Calculated properties

[GGA-PBE] 6H-SiC: calculated VBM–CBM gap = 2.03 eV [observed: band gap = 3.02 eV (6H, 298 K)]
[PET-OMat-S (machine-learned potential)] tetragonal Al2MnAg intermetallic [P4/mmm]: incompressibility = 110 GPa
[r²SCAN] cubic YPdSn intermetallic [F-43m]: volume per atom = 24.1 A^3/atom
[PBE+D3(BJ)] SiSe2 [Ibam]: a = 5.857 angstrom, b-axis length = 9.464 angstrom, unit-cell edge length c = 5.838 angstrom, ρ_calc = 3.818 g/cc, average nearest-neighbor distance ⟨dNN⟩ = 2.297 angstrom, minimum nearest-neighbour distance for Si = 2.297 angstrom [observed: a = 5.76, b = 6.03, c = 9.76 Å (diffraction, on the paper's own axes), density = 3.65 g/cm³]
[PW91] TaSnSe2S2, sheet (remark: doubtful): E_vac − EF = 5.16 eV
[CHGNet 0.3.0 (machine-learned potential)] Fe3Sn [Pm-3m]: longitudinal wave velocity of the polycrystalline aggregate = 4.155 km/s, speed of sound (shear waves, polycrystal) = 1.877 km/s, Debye temperature (elastic) = 261.8 K
[rev-vdW-DF2] orthorhombic molybdenum tungsten sulfide (Mo3WS8) [Imm2], (010) plane strained biaxially by -2%: calculated VBM–CBM gap = 0.94 eV
[HSE06@PBE] rhombohedral silver tantalum niobium oxide (Ag2TaNbO6) [R3], at the lattice parameters of Na2TaNbO6: calculated VBM–CBM gap = 3.65 eV
[r²SCAN] tetragonal potassium tantalum bismuth oxide (K2TaBiO6) [P4/mmm]: volume per atom = 13.6 A^3/atom
[MACE-MPA-0+D3(BJ) (machine-learned potential)] In2AlN3 [P3m1]: lowest zone-centre optic mode frequency (negative when imaginary) = 45.92 1/cm
[PET-OMat-S (machine-learned potential)] PdNiB2 [Pmn21]: incompressibility = 201 GPa
[rSCAN] rhombohedral Tl3AsS3 [R3m], (11-20) plane strained biaxially by +2%: average electron effective mass = 0.36 m_e